{"formula": "monoclinic Ca₂Ge₃O₈", "sg": "#12", "xc": "DFT-PBEsol", "average volume per atom [Å^3/atom]": 11.6}
{"formula": "monoclinic HfPtS₃Se", "sg": "#6", "case": "2D sheet, N = 2 layers", "xc": "HSE06+D3", "cleavage energy E_cl [J/m²]": 0.29}
{"formula": "Pd₃In₂Sb", "case": "(110)-oriented film, ~12 Å thick, indexed on the ordered crystal's axes, outermost In replaced by Tl", "xc": "DFT-HSE06", "computed band gap [eV]": 0.00}
{"formula": "(100)-oriented orthorhombic Cd₂OSe surface", "sg": "#36", "case": "3.7 Å thick layer", "xc": "DFT-r2SCAN", "average nearest-neighbour interatomic distance [Å]": 2.198, "slab thickness between the outermost nuclei [Å]": 3.104, "shortest nearest-neighbor distance [Å]": 2.074}
{"formula": "graphite (C)", "sg": "#194", "case": "substitutional sulfur (S_C) (site 1 of 2), 1 in every 48 substituted", "xc": "r2SCAN+rVV10", "computed ε(lowest unoccupied) − ε(highest occupied) [eV]": 0.000}
{"formula": "orthorhombic ScPdCu", "sg": "#63", "xc": "DFT-PBEsol", "ΔH_f [eV atom⁻¹]": -0.58}
{"formula": "Ti2Bi", "sg": "I4/mmm", "case": "(100) surface, 6.1 Å film", "xc": "HISS", "computed band gap [eV]": 0.00}
{"formula": "La4Y4SnGe3O2", "sg": "Amm2", "xc": "SevenNet-0 (machine-learned potential)", "K_0 [GPa]": 69}
{"formula": "orthorhombic ZnV₂O₆", "sg": "#38", "case": "neutral helium in an interstitial position (Heᵢ), relative to the pure elements, supercell of 36 atoms", "xc": "DFT-PBEsol", "formation energy [eV]": 0.09}
{"formula": "CaLa2Pd", "sg": "Pnma", "case": "(110) surface, 9.0 Å film", "xc": "DFT-HSE06", "remark": "doubtful: it includes the strain energy of another functional's geometry", "surface energy γ [J/m²]": 0.93}
{"formula": "monoclinic ordered W₀.₈Mo₀.₂S₁.₄Se₀.₆", "sg": "#8", "case": "neutral missing tungsten atom (v_W) (site 2 of 4), 30 atoms per supercell", "xc": "rVV10", "remark": "doubtful", "net spin magnetic moment per cell [μ_B]": 0.220, "largest local magnetic moment (spin contribution) [μ_B]": 0.034}
{"formula": "orthorhombic In₂Ga₂Al₃Sb₇", "sg": "#44", "case": "boron atom occupying an aluminum lattice site (B_Al) (site 1 of 2), 1 in every 6 substituted", "xc": "DFT-r2SCAN", "substitutional energy [eV]": 2.08}
{"formula": "tetragonal ordered Sr₀.₈Ca₀.₂S", "sg": "#139", "case": "neutral missing sulfur atom (v_S) (next to 4 Ca and 2 Sr), relative to the pure elements, supercell of 30 atoms", "xc": "DFT-r2SCAN", "formation energy [eV]": 5.33}
{"formula": "(101̄1)-oriented rhombohedral V₄W surface", "sg": "#166", "case": "10.6 Å thick layer", "xc": "DFT-HSE06", "computed band gap [eV]": 0.00}
{"formula": "BaSrPtSi", "case": "(112̄0)-oriented film, ~11 Å thick, indexed on the ordered crystal's axes, outermost Ba replaced by Ca", "xc": "DFT-PBEsol", "workfunction [eV]": 3.07}
{"formula": "CsMnVCl6", "sg": "P312", "case": "neutral V interstitial, 27-atom cell, from the pure elements", "xc": "DFT-PBEsol", "formation energy [eV]": 1.25}
{"formula": "orthorhombic Cu₆InSi", "sg": "#25", "xc": "optPBE-vdW", "density of electronic states g(E) within roughly 0.4 eV on either side of the Fermi level [states/eV per atom]": 0.284}
{"formula": "monoclinic GaAlO₃", "sg": "#8", "xc": "r2SCANh", "computed largest spacing between adjacent energy levels near the Fermi level [eV]": 4.634, "computed ε(lowest unoccupied) − ε(highest occupied) [eV]": 4.634, "experimental value": "GaAlO3 (alloy, R-3c): band gap 6.45 eV (film, XPS energy-loss onset)"}
{"formula": "orthorhombic Ru₃PdAl₄", "sg": "#47", "case": "neutral antisite ruthenium on the aluminum sublattice (Ru_Al) (next to 6 Al and 8 Ru), relative to the pure elements, supercell of 32 atoms", "xc": "DFT-PBEsol", "formation energy [eV]": 2.57}
{"formula": "Rh₅Ni", "case": "(110)-oriented film, ~8 Å thick ({100} of the parent cubic lattice), outermost Ni replaced by Pt", "xc": "HISS", "density of electronic states g(E) within roughly 0.2 eV on either side of the Fermi level [states/eV per atom]": 1.188}
{"formula": "(112̄0)-oriented trigonal PdAgSn₂ surface", "sg": "#164", "case": "10.4 Å thick layer", "xc": "DFT-HSE06", "density of electronic states g(E) within roughly 0.2 eV on either side of the Fermi level [states/eV per atom]": 0.354}
{"formula": "pilsenite (Bi₄Te₃)", "case": "(112̄0) slab, 11.2 Å thick layer", "xc": "DFT-PBEsol", "average nearest-neighbour interatomic distance [Å]": 3.008, "slab thickness between the outermost nuclei [Å]": 8.777, "shortest nearest-neighbor distance [Å]": 2.938}
{"formula": "WRh3", "sg": "P63/mmc", "xc": "DFT (LDA)", "density of electronic states g(E) within roughly 0.4 eV on either side of the Fermi level [states/eV per atom]": 0.718}
{"formula": "(112̄0)-oriented rhombohedral Sc₄Cu₂ZnAl surface", "sg": "#166", "case": "9.3 Å thick layer", "xc": "DFT-PBEsol", "surface energy γ [J/m²]": 1.41}